DFT results

With PET-OMAD-S+D3(BJ) (machine-learned potential), we obtain for In2Ga5P7 (R3m, No. 160) a C44 of 32.84 GPa, a polycrystalline Poisson's ratio ν (Hill average) of 0.291, an estimated Vickers hardness (empirical correlation) of 5.781 GPa, a polycrystalline longitudinal sound velocity of 5.372 km/s, a polycrystalline transverse sound velocity of 2.919 km/s and a Debye temperature Θ_D from the average sound velocity of 351.5 K. With rev-vdW-DF2, we obtain for SnBi4Te7 (P-3m1, No. 164) (biaxially strained by +0.75% in the (0001) plane) a unit-cell edge length a of 4.472 Å, a c-axis lattice parameter of 23.93 Å, a ρ of 7.405 g/cm³, a mean nearest-neighbour distance of 3.132 Å, a d_min(Bi–first shell) of 3.094 Å and a largest Bi–ligand distance in the first coordination shell of 3.288 Å. In the lab, unstrained SnBi4Te7 (P-3m1) shows a = 4.4, c = 23.981 Å (powder, X-ray diffraction). Calculations on MoCo2 (Fd-3m, No. 227) with PET-OMat-S (machine-learned potential) yield a VRH shear modulus G of 125.1 GPa, a Young's modulus (Voigt–Reuss–Hill average) of 310.5 GPa, a C11 of 363.9 GPa, a C12 of 117.4 GPa, a C44 of 126.4 GPa and a polycrystalline Poisson's ratio ν (Hill average) of 0.241. Calculations on CaSnTi2O6 (Pmm2) with GGA-PBEsol yield a ρ of 4.513 g/cm³, a mean nearest-neighbour distance of 1.941 Å, a unit-cell edge length a of 3.678 Å, a b of 7.538 Å and a mean Sn-site bond distance (CN = 4) of 2.267 Å. With PET-OMat-S (machine-learned potential), we obtain for SiSn (P-3m1, No. 164) a volume per atom of 27.6 Å³ per atom. Calculations on LuNbSe6 (Pm, No. 6) (at a pressure of 1 GPa) with PBE+D3(BJ) yield a unit-cell edge length a of 5.261 Å, a b of 3.550 Å, a c-axis lattice parameter of 9.373 Å, a ρ of 7.073 g/cm³, a mean nearest-neighbour distance of 2.595 Å and a d_min(Se–first shell) of 2.417 Å. Calculations on InGa2AlS6 (R3, No. 146) with GGA-PBEsol yield a directional harmonic mean hole mass ⟨1/m_h*⟩⁻¹ of 0.614 m_0. With r2SCAN+rVV10, we obtain for Sc3AlN4 (Pmmm, No. 47) a ΔE_f of -1.99 eV per atom. Calculations on Pt3Zn3In2 (Pmm2, No. 25) with GGA-PBEsol yield a theoretical band gap E_g of 0.00 eV. Calculations on NaFeHf2O6 (Amm2, No. 38) with WC (remark: not the ground state) yield a magnetization M of 0.50 μ_B/atom. With GGA-PBE, we obtain for Hf3NbS8 (P-4m2) (remark: doubtful) a density of states N(E) averaged over approximately E_F ± 0.4 eV of 0.311 states/eV per atom. With PBE+D4, we obtain for MgGaAlO4 (Imma) (-2.4% uniaxial strain along [100]) (remark: doubtful) a directional harmonic mean hole mass ⟨1/m_h*⟩⁻¹ of 1.815 m_0.